When the (11-20) Co1 F6 Rh1 surface (space group R-3) (9.9 Å thick layer) is calculated with HSE06 hybrid DFT, the calculated bandgap energy is 1.4 eV.

When Ag7 Au1 Ga2 Sb1 (space group Cm) is calculated with DFT (PBEsol), the formation enthalpy is 0.0 eV/atom.

We ran DD-r2SCANH on neutral Vac(Se) (site 1 of 2) in Al1 Li1 Se2 (space group Pna2_1) (32-atom supercell) and found that its calculated max. energy gap near EF is 4.262 eV and its calculated occupied-unoccupied gap is 4.262 eV. In the lab, undoped Al1 Li1 Se2 (Pna21) shows a band gap of 3.6 eV (powder, optical band gap).

We ran DSH on neutral Vac(Cl) in Cl6 Ge1 Rb1 Sc1 (space group P312) (27-atom supercell) and found that its calculated occupied-unoccupied gap is 3.369 eV, its net spin magnetisation per cell is 1 Bohr magnetons and its largest atomic spin magnetic moment is 0.327 Bohr magnetons.

When N(O) (site 4 of 4) in Ba3 O9 Sn2 Ta1 (space group P4/mmm) (sublattice concentration 1/18) is calculated with rMS-RPBEl, the density of states N(E) averaged over approximately EF ± 0.4 eV is 0.044 states/eV per atom.

We ran TASK on neutral Vac(Mg) (site 1 of 3) in In2 Mg3 O8 Sn1 (space group Cm) (28-atom supercell) and found that its net spin magnetisation per cell is 2 Bohr magnetons and its largest atomic spin magnetic moment is 0.743 Bohr magnetons.

When Pd(Pt) in Mo5 Nb1 Pt2 (space group P-4m2) (sublattice concentration 1/8) is calculated with rev-vdW-DF2 (remark: doubtful: it includes the strain energy of another functional's geometry), the substitution energy is 0.8 eV.

We ran DFT (PBEsol) on Pt(Sb) (site 1 of 2) in hexagonal GeSb4Te7 (sublattice concentration 1/16) and found that its calculated occupied-unoccupied gap is 0.000 eV.

We ran PET-OMAD-S (machine-learned potential) on Ga(Zn) (site 1 of 2) in Ag6 Sn1 Zn6 (space group C2/m) (sublattice concentration 1/12) and found that its substitution energy is 0.1 eV.

When Co5 Ni4 Pt4 (space group I4/m) is calculated with DFT (PBEsol), the formation enthalpy is -0.1 eV/atom.

We ran r2SCAN+SOC on neutral Va(V) (next to 8 Ru) in Ru6 Si1 V5 (space group Cmmm) (36-site supercell, all Δμ = 0 relative to the elemental phases) and found that its defect formation energy is 1.5 eV.

We ran vdW-DF on the (101) Al5 Co4 Ta1 surface (space group P4/mmm) (11.1 Å thick layer) and found that its calculated bandgap energy is 0.0 eV.